DFT (PBEsol) run on tetragonal Li2CN2 in I4/mmm, tetragonal, strained +1.8% in shear between [100] and [001] finished: calculated minimum direct band gap = 3.639 eV
GW (G₀W₀@PBE) run on rutile SnO2 in P42/mnm, tetragonal, under biaxial strain of -3% in the (001) plane, other dimensions fixed finished: calculated minimum direct band gap = 3.179 eV [measured: SnO2 (P42/mnm): band gap = 3.5 eV (n-type electrode)]
DFT-LDA run on trigonal CdAs2O6 in P-31m, trigonal finished: calculated minimum direct band gap = 2.398 eV
r2SCAN+rVV10 run on cubic TaTl3Se4 in I-43m, cubic finished: calculated minimum direct band gap = 2.432 eV
DFT (PBEsol) run on K2NiF4-type TiSr2O4 finished: calculated minimum direct band gap = 2.125 eV
HSE06@PBE run on trigonal Cd2HgS3 in P3m1, trigonal, fixed HgZn2S3 cell finished: calculated minimum direct band gap = 1.648 eV
DFT (PBEsol) run on antifluorite PtK2Cl6 finished: calculated minimum direct band gap = 1.696 eV
DFT-LDA run on tetragonal ordered Mg0.75Zn0.25O in P4/mmm, tetragonal finished: calculated minimum direct band gap = 3.530 eV
LAK run on zinc blende ZnTe, (001)-plane biaxial strain: -3.6% finished: calculated minimum direct band gap = 1.817 eV [measured: unstrained ZnTe (F-43m): band gap = 2.39 eV (2 K)]
HSE03 run on trigonal AlGaBAs3 in P3m1, trigonal, under biaxial strain of +3% in the (11-20) plane, other dimensions fixed finished: calculated minimum direct band gap = 0.484 eV
DFT-LDA run on rhombohedral HgCaO2 in R-3m, rhombohedral finished: calculated minimum direct band gap = 2.845 eV
DFT (PBEsol) run on cubic AgCs2SbBr6 finished: calculated minimum direct band gap = 1.834 eV
vdW-DF-cx run on delafossite AlCuO2 in R-3m, rhombohedral finished: calculated minimum direct band gap = 2.676 eV
DFT (PBEsol) run on tetragonal ordered Sc0.5Al0.5N in P-4m2, tetragonal, fixed GaAlN2 cell finished: calculated minimum direct band gap = 2.802 eV
GW (G₀W₀@PBE) run on trigonal Al2GaN3 in P3m1, trigonal finished: calculated minimum direct band gap = 4.404 eV [measured: Al2GaN3 (alloy, P63mc): band gap = 4.87 eV (film, optical transmittance and reflectance)]
DFT (PBEsol) run on α-GeTe in R3m, rhombohedral, (0001)-plane biaxial strain: +1.6% finished: calculated minimum direct band gap = 0.499 eV
GW (G₀W₀@LDA) run on rock salt NaBr in Fm-3m, cubic, +1% [001] uniaxial strain finished: calculated minimum direct band gap = 6.522 eV [measured: unstrained NaBr (NaCl structure, Fm-3m): band gap = 7.5 eV]
r2SCAN meta-GGA run on FeSi-type OsSi in P213 finished: calculated minimum direct band gap = 0.683 eV [measured: band gap = 0.34 eV (cubic FeSi type, 300 K)]
DFT (PBEsol) run on cubic perovskite ZnKF3 finished: calculated minimum direct band gap = 5.537 eV
GW (G₀W₀@PBE) run on galena (PbS) in Fm-3m, +1.2% biaxial strain in the (001) plane finished: calculated minimum direct band gap = 0.829 eV [measured: unstrained PbS (rocksalt, Fm-3m): smallest direct gap = 0.41 eV (300 K, direct)]
PBE0@PBE run on β-NaN3 finished: calculated minimum direct band gap = 6.556 eV
GW (G₀W₀@PBE) run on hexagonal BN in P-6m2, hexagonal finished: calculated minimum direct band gap = 6.123 eV [measured: BN (hexagonal (layered), P63/mmc): smallest direct gap = 6.42 eV (film, 300 K, photocurrent excitation spectroscopy)]
HSE06@PBE run on tetragonal AlGa2PSb2 in I-4m2, tetragonal finished: calculated minimum direct band gap = 1.218 eV
HSE06@PBE run on trigonal Mg2CaP2 in P-3m1, trigonal finished: calculated minimum direct band gap = 3.260 eV